Calculated properties

| formula | space group | case | theory | remark | result | observed |
|---|---|---|---|---|---|---|
| Cr2SiO4 | Fddd | - | B3LYP | - | mean atomic volume 11.7 Å3/atom | volume = 10.89 Å³/atom (diffraction) |
| Na2SO4-V | - | - | HSE06+D3 | - | computed direct gap Eg^dir 7.32 eV | - |
| W10O29 | P2/m | - | vdW-DF2 | - | mean atomic volume 14.7 Å3/atom | volume = 13.67 Å³/atom (diffraction) |
| Dy3Ga5O12 | Ia-3d | - | PBE0 | - | mean atomic volume 11.6 Å3/atom | volume = 11.65 Å³/atom (300 K, diffraction) |
| Cu6Sn5 | C2/c | - | rev-vdW-DF2 | - | unit-cell edge length a 11.064 Å; lattice parameter b 7.332 Å; c-axis length 9.907 Å; lattice angle β 98.66 deg | a = 11.022, b = 7.282, c = 9.827 Å (on the paper's own axes) |
| Na2SiO3 | Cmc2_1 | - | r²SCAN+D3 | - | mean atomic volume 12.5 Å3/atom | volume = 12.58 Å³/atom (diffraction) |
| Tm2S3 | Ia-3 | - | revPBE+D3 | - | mean atomic volume 23.7 Å3/atom | volume = 24.35 Å³/atom (diffraction) |
| KSi2P3 | C2/c | - | AM05 | - | unit-cell edge length a 10.129 Å; lattice parameter b 10.128 Å; c-axis length 21.211 Å; lattice angle β 96.85 deg | - |
| layered LiVO2 | R-3m | - | BEEF-vdW | - | longitudinal acoustic velocity (vL) 7.39 km s⁻¹; transverse sound velocity 4.33 km s⁻¹; Debye temp. 681 K | - |
| LiCrGe2O6 | P2_1/c | - | r²SCAN+U | - | spin moment per Cr atom 2.40 μ_B | ordered moment = 2.33 μB (for Cr) |
| α-Co | P6_3/mmc | - | revPBE | - | elastic modulus C33 384 GPa; elastic modulus C44 90.0 GPa; elastic modulus C66 88.8 GPa | C33 = 358.1 GPa (hcp, single crystal, 298 K), C44 = 78.3 GPa (hcp, single crystal), C66 = 70.6 GPa (hexagonal, single crystal, 298 K) |
| La4FeSb2Se10 | Pbcm | - | r²SCANh | - | computed band gap Eg 1.48 eV | - |
| C14 Laves phase TaFe2 | - | - | PET-OMATPES (a learned potential that was trained on r²SCAN), at its own relaxed structure and not DFT's | - | mean atomic volume 13.4 Å3/atom | - |
| monoclinic NiP2 | C2/c | - | vdW-DF-cx | - | E_form -0.40 eV per atom | formation enthalpy = -40 kcal/mol (298 K) |
| CsSbSe2 | P2_1/c | - | optB88-vdW | - | E_form -0.77 eV per atom | - |
| BIBO (BiB3O6) | - | - | MS2 | - | unit-cell edge length a 6.984 Å; lattice parameter b 5.205 Å; c-axis length 6.556 Å; lattice angle β 105.36 deg | a = 7.116, b = 4.993, c = 6.508 Å (monoclinic, crystal structure from earlier work, on the paper's own axes) |
| BiMg2VO6 | Pnma | - | HSEsol | - | ε(0) 12.0 | - |
| Ni2ZrSn | Fm-3m | - | revPBE+D3 | - | longitudinal acoustic velocity (vL) 5.13 km s⁻¹; transverse sound velocity 2.51 km s⁻¹; Debye temp. 335 K | Debye temperature = 318 K (Heusler) |
| CuSe3Br | Pmna | - | PBE | - | E_form -0.15 eV per atom | - |
| zinc-blende GaP | F-43m | - | MS2 | - | bulk modulus B 86 GPa | bulk modulus = 88.7 GPa (zincblende) |
| γ′-Fe4N | - | - | r2SCAN | - | E_form -0.06 eV per atom | formation enthalpy = -2.6 kcal/mol (298 K) |
| BaHo2ZnO5 | Pnma | - | PBE0 | - | E_form -3.03 eV per atom | - |
| 2H-SnS2 | P-3m1 | lattice parameters and atomic positions from r2SCAN+rVV10 | r²SCAN+rVV10 with independent particles and G0W0's gap, where absorption reaches 1 per μm | by direct transitions alone, 0.42 eV above the indirect gap | computed optical band gap 3.01 eV | band gap = 2.17 eV |
| MgTe2O5 | Pbcn | - | r²SCAN0 | - | computed direct gap Eg^dir 4.35 eV | - |
| zinc-blende CuCl | - | - | AM05 | - | elastic modulus C33 66.8 GPa; elastic modulus C44 18.0 GPa; elastic modulus C66 18.0 GPa | C44 = 14.5 GPa (cubic) |
| RuO2 | P42/mnm | - | r²SCAN+rVV10 | - | cohesive energy (Ec) 5.37 eV per atom | cohesive energy = 5.02 eV per atom (heats of formation) |
| ZrSe3 | P2_1/m | - | LDA | - | mean atomic volume 22.3 Å3/atom | volume = 23.89 Å³/atom (diffraction) |
| LaCoGe3 | I4mm | - | r²SCAN+D3 | - | mean atomic volume 18.3 Å3/atom | volume = 18.67 Å³/atom (diffraction) |
| CdSiP2 chalcopyrite | - | - | r²SCAN, at 300 K with vibrations | - | mean atomic volume 21.4 Å3/atom | - |
| ReB4 | P63/mmc | - | PBE+D3 | - | E_form -0.22 eV per atom | - |
| barite-type PbSO4 | - | - | r²SCAN+D3 | - | high-frequency dielectric constant 3.56 | - |
| monoclinic NiWO4 | - | - | PBE | in its own antiferromagnetic order | net magnetic moment μ 0.00 μB per atom | - |